First-principles data

With DFT (PBE), we obtain for S2 Sn1 Zn1 [P4/mmm] a V/N of 19.2 Å3/atom.
In experiments on NbSi2 (P6222), the volume is 14.60 Å³/atom (diffraction). With MACE-MPA-0 (machine-learned potential), we obtain for C54 NbSi$_{2}$ a V/N of 14.8 Å3/atom.